Simulation summary

MgCd₄ZnS₆ [#156], +2.4% biaxial strain in the (10-10) plane, other dimensions held by vdW-DF2 => hole conductivity effective mass (directional harmonic mean) 0.449 mₑ
In₂GaAl₃P₆ [#115], -2% biaxial strain in the (110) plane by GFN1-xTB (tight binding) => volume per atom 23 Å3/atom
Na2CoSnO4 [C2/m], -2% biaxial strain in the (001) plane by DFT-PBE => volume per atom 11 Å3/atom
Cd2SSe [Pmc21] by Stillinger-Weber (force field) => energy relative to the Cm ordering -2.083 meV atom⁻¹
HfSe2 [Pa-3] by PBE+D3(BJ) (remark: doubtful: the gap is so narrow that the bands may be crossed or inverted) => computed minimum direct energy gap 0.181 eV; vs expt.: HfSe2 (1T, P-3m1): smallest direct gap 2.02 eV (reflectivity)
HfZr₂N₃ [#11] by DFT-PBEsol => density of states within about 0.4 eV of the Fermi energy 0.319 states/eV per atom
ordered Sn₀.₅Ge₀.₅ [#166], -3% biaxial strain in the (11-20) plane by DFT-PBEsol => computed band gap 0.0 eV
HfGeO₄ [#65] by WC => computed band gap 1.4 eV
ordered Cd₀.₅Mg₀.₅S [#156] by MACE-MPA-0+D3(BJ) (machine-learned potential) => volume per atom 24 Å3/atom
simple cubic Bi by DFT-PBEsol => volume per atom 34 Å3/atom; vs expt.: Bi (R-3m): volume 35.07 Å³/atom (78 K, diffraction)
ordered ZnSe₀.₅S₀.₅ [#115], +2% biaxial strain in the (001) plane by DFT-PBEsol => wavenumber of the lowest-lying optical phonon at the Brillouin zone centre (negative if imaginary) 80.72 cm⁻¹
HfTi₂VS₈ [#47], +2% biaxial strain in the (100) plane by DFT-PBE => computed band gap 0.0 eV
MgZn₆O₇ [#12], -1.2% uniaxial strain along [010] by MACE-MPA-0+D3(BJ) (machine-learned potential) => energy relative to the unstrained structure 0.973 meV atom⁻¹, uniaxial normal stress (compression negative) -2.650 GPa
Fe₂NiZn [#123] by DFT (r2SCAN) => computed band gap 0.0 eV
ordered Ta₀.₅Nb₀.₅B [#38], +0.75% shear strain between [001] and [100] by AM05 => density of states within about 0.2 eV of the Fermi energy 0.220 states/eV per atom, mean magnitude of the group velocity on the Fermi surface 6.150 10⁵ m/s
SnPtS₄, two-dimensional crystal, +2.4% biaxial strain in its plane by DFT-PBE => conduction band minimum below the vacuum level 4.8 eV
YNi2Al3 [P6/mmm] by MS2 => density of states within about 0.4 eV of the Fermi energy 0.471 states/eV per atom
Cu₂SiO₃ [#36] by SevenNet-l3i5 (machine-learned potential) => wavenumber of the lowest-lying optical phonon at the Brillouin zone centre (negative if imaginary) 58.08 cm⁻¹
Y₂CuO₄ [#139], at 4 GPa by DFT-PBEsol => volume per atom 12 Å3/atom
TiNbN₂ [#12], +0.75% uniaxial strain along [010] by DFT-PBEsol => longest N–neighbour distance in the first coordination sphere 2.193 Å, mean strain normal to the load axis -0.212 %
MnTe [#194], +1% biaxial strain in the (0001) plane by AM05 => volume per atom 22 Å3/atom; vs expt.: unstrained MnTe (Fm-3m): volume 26.73 Å³/atom (diffraction)
ordered Hf₀.₅Ti₀.₅N [#123], +0.5% biaxial strain in the (100) plane by DFT-PBEsol => unit-cell edge length c 4.389 Å, density 10.03 g/cm3, average distance from each atom to its closest neighbor 2.191 Å, minimum first-shell coordination distance d_min of Ti 2.191 Å, longest Ti–neighbour distance in the first coordination sphere 2.195 Å, strain perpendicular to the (100) plane -0.302 %
B2 MgY by AM05 => density of states within about 0.2 eV of the Fermi energy 1.252 states/eV per atom, mean magnitude of the group velocity on the Fermi surface 2.894 10⁵ m/s
Zn₃SeTe₂ [#156] by Stillinger-Weber (force field) => C44 22.29 GPa, polycrystalline Poisson's ratio ν (Hill average) 0.324, longitudinal sound speed in the polycrystalline material 4.289 km/s, polycrystalline transverse sound velocity 2.188 km/s, Debye temperature derived from elastic moduli 245.1 K
SrNi₂Ta₂O₇ [#139] by PBE+U => largest on-site spin moment 0.970 μB
W₃ReTe₈ [#187], at 4.5 GPa by optB88-vdW (remark: doubtful) => density of states within about 0.4 eV of the Fermi energy 0.287 states/eV per atom
ZnVAsO₆ [#8] by DFT-PBEsol => volume per atom 12 Å3/atom
Sc2In3AlN6 [Pm], -1% uniaxial strain along [100] by hybrid DFT (HSE06) => computed minimum direct energy gap 2.925 eV
InAlO₃ [#74] by DFT (r2SCAN) => ΔEf -2.5 eV atom⁻¹
HfSn₂S₃Se₃ [#156] by LDA (VWN) => computed band gap 0.2 eV
ordered HfSe₀.₅Te₁.₅ [#156] by DFT (r2SCAN) => density of states within about 0.2 eV of the Fermi energy 0.168 states/eV per atom
Ga₂AlBP₄ [#6] by PET-OMat-S+D3(BJ) (machine-learned potential) => volume per atom 18 Å3/atom